DFT results

## OsMnTi2 [Fm-3m], at 1.5 gigapascals
GGA-PBE results
lowest zone-center optical phonon frequency (negative if imaginary): 202.3 1/cm

## AlCuTa2 [Pmmm]
GGA-PBE results
bulk elastic modulus: 166 GPa

## SnZrPb2O6 [Pmm2]
MACE-MPA-0 (machine-learned potential) results
volume: 14.8 Å³ per atom

## hexagonal WO3 [P6/mmm], at 8 gigapascals
r²SCAN results
relative enthalpy ΔH vs. the P4/ncc polymorph: 117.5 meV atom⁻¹

## Si3GeSn2 [Imm2], +1% uniaxial strain along [010]
GGA-PBEsol results
remark: doubtful: the gap is so narrow that the bands may be crossed or inverted
calculated VBM–CBM gap: 0.07 eV

## Nb3HfN4 [P-6m2]
GGA-PBEsol results
density of states within about 0.2 eV of the Fermi energy: 0.189 states/eV per atom

## NaMn3O6F [R-3]
PBE+U results
magnetic moment: 0.82 μ_B/atom

## Ga4In2Se3S3, isolated sheet
HSE06@PBE results
remark: doubtful
conduction band minimum below the vacuum level: 3.66 eV

## Ti4B3C [Pm], +0.8% biaxial strain parallel to (001)
optB88-vdW results
density of states within about 0.2 eV of the Fermi energy: 0.475 states/eV per atom

## beta-Ta [P4_2/mnm], -0.5% biaxial strain parallel to (001)
EAM (force field) results
volume: 18.1 Å³ per atom
lab value: unstrained Ta (P-421m): volume 18.44 Å³/atom (295 K, diffraction)

## Sb, isolated sheet
GGA-PBEsol results
cell length a: 4.331 Å
b-axis length: 4.671 Å
mean nearest-neighbour distance: 2.821 Å
vertical distance between the top and bottom atoms: 2.795 Å
minimum distance from Sb to its nearest neighbors: 2.821 Å
longest Sb bond length in the first coordination shell: 2.917 Å

## AlGa2P3 [I-4m2], fixed Ga2AlAs3 cell
PET-MAD-S 1.6+D3(BJ) (machine-learned potential) results
bulk elastic modulus: 51 GPa